Computed values

crystal  space group  case  functional  remark  result  measured
zinc monoselenide (ZnSe)  P3m1  -  DFT-PBEsol  without LO-TO splitting  highest Γ-point phonon frequency 244 1/cm  ZnSe (zincblende, F-43m): highest zone-centre phonon = 207 cm⁻¹ (Raman scattering)
CsRbCaI4  I4mm  -  DFT-PBEsol  without LO-TO splitting  highest Γ-point phonon frequency 196 1/cm  -
CaMgIn2  Fm-3m  -  SevenNet-0 (machine-learned potential)  -  formation enthalpy -0.31 eV atom⁻¹  -
YAu2In2  I4/mmm  -  PET-OMat-S (machine-learned potential)  -  lowest zone-center optical phonon frequency (negative if imaginary) 32.92 1/cm  -
PdNi2Al  P4/mmm  uniaxial [001] strain of -1.5%  HISS  doubtful: it relaxed to a cell whose proportions differ from the given one's by over 8%  V/N 12.8 Å³/atom  -
SnSi6C  Pm  under biaxial strain of -1.5% in the (100) plane  WC  -  E_strained − E_unstrained 6.087 meV per atom; mean biaxial stress (tension positive) -3.590 GPa  -
La2Co2PbSi  P4mm  -  MACE-MPA-0 (machine-learned potential)  -  V/N 22.6 Å³/atom  -
Mg3ZnSe4  R-3m  -  BEEF-vdW  -  hole effective mass mh* harmonically averaged over directions 0.636 m_0  -
Ni2Cu3Al2  C2/m  -  DFT-r2SCAN  -  average distance d_avg from Ni to the 13 nearest atoms 2.611 Å  -
Ag2ScGe  P4/mmm  -  PET-OMat-S (machine-learned potential)  -  elastic stiffness constant C44 25.14 GPa; Voigt-Reuss-Hill Poisson ratio ν_VRH 0.373; polycrystalline longitudinal elastic wave velocity vl 3.837 km s⁻¹; polycrystalline transverse sound velocity 1.729 km s⁻¹; Debye characteristic temperature from elastic data 218.6 K  -
Ga2Se2Te  I41md  -3% uniaxial strain along [001]  DFT-r2SCAN  -  lowest zone-center optical phonon frequency (negative if imaginary) 45.85 1/cm; lattice thermal conductivity at 300 K, averaged over x, y and z 3.299 W/m-K; κL (⊥ c, 300 K) 3.450 W/m-K; lattice thermal conductivity parallel to c (300 K) 2.996 W/m-K; average lattice thermal conductivity of the isotopically pure crystal at 300 K 3.351 W/m-K  -
PtV2Si2  P4/mbm  -  MACE-MPA-0 (machine-learned potential)  -  bulk modulus B0 166 GPa  -
Ca2PtP  Amm2  -  DFT-HSE06  -  bulk modulus B0 63 GPa  -
LaHI2  R3m  -  HSE06+D3  -  calculated energy band gap 4.09 eV  -
GaIn2BP4  Amm2  -  MS0  -  formation enthalpy -0.10 eV atom⁻¹  -
Sc6AsPS4  C2/m  -  r2SCAN+rVV10  -  N(E) within ~0.4 eV of EF 0.429 states/eV per atom  -
Al3As2Sb  Pmn21  -  DFT-r2SCAN  -  lowest zone-center optical phonon frequency (negative if imaginary) 59.73 1/cm; lattice thermal conductivity at 300 K, averaged over x, y and z 39.52 W/m-K; average lattice thermal conductivity of the isotopically pure crystal at 300 K 40.16 W/m-K  -
Mo2TaSi3  Amm2  -  MS1  -  N(E) within ~0.2 eV of EF 0.476 states/eV per atom  -
LuTaN2O  Ima2  -  r2SCAN-L  -  hole effective mass mh* harmonically averaged over directions 1.422 m_0  -
Ag2Au  I4/mmm  +3% biaxial strain in the (001) plane  DFT-HSE06  -  N(E) within ~0.2 eV of EF 0.240 states/eV per atom; Fermi-surface average of vF 12.54 10⁵ m/s; mean biaxial stress (tension positive) 2.709 GPa  -
YAlO3  P21/m  -  DFT-HSE06  -  calculated energy band gap 5.99 eV  -
SrMg2Zr2O7  Imm2  -  DD-RSH-CAM  -  calculated Eg (direct) 7.024 eV  -
PdAlSb  F-43m  -  DFT-r2SCAN  -  V/N 20.0 Å³/atom  -
La2Se3  C2/c  -  evGW0@r2SCAN  -  calculated Eg (direct) 3.196 eV  La2Se3 (I-43d): band gap = 2.3 eV
KYTe2  R-3m  -  DFT-HSE06  -  V/N 35.7 Å³/atom  -
Pb3Si2C3  Fmm2  -  DFT-HSE06  -  calculated energy band gap 0.00 eV  -
RbNaCdSe2  I-4m2  -  DFT-r2SCAN  -  V/N 29.4 Å³/atom  -
SrSbAsO6  P312  using the BaSbAsO6 cell parameters  rev-vdW-DF2  -  calculated energy band gap 2.93 eV  -
Cs3RbBr4  Cmmm  +2% uniaxial strain along [001]  DFT-PBEsol  -  calculated Eg (direct) 4.242 eV  -
Rb2NaGaI4  P2/m  at 1 GPa  DFT-PBEsol  -  lowest zone-center optical phonon frequency (negative if imaginary) 24.44 1/cm; average high-frequency dielectric constant 4.004; mean long-wavelength refractive index 2.001  -
Ga3AlP3As  Amm2  -  DFT-HSE06  -  formation enthalpy -0.54 eV atom⁻¹  -
CaMg5As4  P-3m1  -  DFT-r2SCAN  -  V/N 22.2 Å³/atom  -